Calculated properties

gray tin (Sn) (-2% isotropic strain within the (001) plane) was studied in GFN1-xTB (tight binding), where its V/N equals 34.0 Å^3/atom. As measured, unstrained Sn (Fd-3m) has a volume of 34.19 Å³/atom (diffraction). Within PET-OMat-S (machine-learned potential), marcasite FeTe2 (space group Pnnm) is found to have a V/N of 21.3 Å^3/atom. Experimentally, FeTe2 (Pnnm) has a volume of 21.44 Å³/atom (diffraction). Within PET-OMat-S (machine-learned potential), zinc-blende MgS is found to have a V/N of 23.1 Å^3/atom. In the lab, MgS (Fm-3m) shows a volume of 17.61 Å³/atom (diffraction). C5Si3 (space group #215) was studied in PET-OMAD-S (machine-learned potential), where its V/N equals 9.1 Å^3/atom.